Computed values

WSe3O12 (C2) (-2% strain applied along the [001] axis) was studied in r2SCAN, where its strain energy Es equals 3.358 meV/atom and its uniaxial tensile stress (negative in compression) equals -5.194 GPa.
GaIn5N3Sb3 (Pmm2) was studied in PBEsol, where its V/N equals 21.3 Å³ per atom.
C8H6I4 (P-1) was studied in LDA, where its V/N equals 15.6 Å³ per atom.
Within r2SCAN, Ca2ZnSb2 (C2/m) (remark: doubtful: the gap is so narrow that the bands may be crossed or inverted) is found to have a calculated Eg of 0.05 eV.
Ti2Rh2GaAl (P-6m2) was studied in PBEsol, where its min. optical phonon freq. at Γ (imag. as negative) equals 37.03 cm⁻¹.
NiB4 (R-3m) was studied in HSE06, where its C33 equals 537.0 GPa, its C44 equals 228.9 GPa, its isotropic Poisson ratio (VRH) equals 0.226, its aggregate compressional wave velocity VP equals 10.30 km/s, its shear sound speed (polycrystalline) equals 6.126 km/s and its Debye temperature derived from elastic moduli equals 1046 K.
Ta5VCo10 (Immm) was studied in PET-OMat-S (machine-learned potential), where its V/N equals 12.9 Å³ per atom.
Hf3Ta2Co2 (C2/m) (at a pressure of 8 GPa) was studied in PBEsol, where its V/N equals 16.2 Å³ per atom.
PdCu4Sn (F-43m) was studied in MACE-MPA-0 (machine-learned potential), where its G_VRH equals 33.46 GPa, its Hill-averaged Young's modulus equals 90.85 GPa, its C11 equals 145.4 GPa, its C12 equals 87.08 GPa, its C44 equals 36.68 GPa and its isotropic Poisson ratio (VRH) equals 0.358.
GaBN2 (P3m1) (-1% equibiaxial strain in (0001)) was studied in GW (G0W0@r2SCAN), where its calculated minimum vertical band gap equals 4.920 eV.
CH6BF4N3 (R3m) (at a pressure of 3 GPa) was studied in HSE06+D3, where its calculated Eg equals 7.36 eV. When CH6BF4N3 (R3m) at ambient pressure is measured, the optical gap is 6.42 eV (UV transmission cut-off edge).
Within BLYP, Ta2W7 (P-3m1) is found to have an electronic density of states near the Fermi level (within about 0.2 eV) of 0.383 states/eV per atom.
Al4GeSb2Se (I-42m) was studied in LDA, where its formation energy equals -0.22 eV per atom.
Within HSE06, YRhH6 (R-3m) (-2% strain applied along the [0001] axis) is found to have a V/N of 8.0 Å³ per atom.
Co4Al3Ge (P4/mmm) (at a pressure of 10 GPa) was studied in HSE06, where its calculated Eg equals 0.00 eV.
NaHCl2 (Pnnm) (+3% strain applied along the [010] axis) was studied in SevenNet-l3i5 (machine-learned potential), where its V/N equals 21.6 Å³ per atom.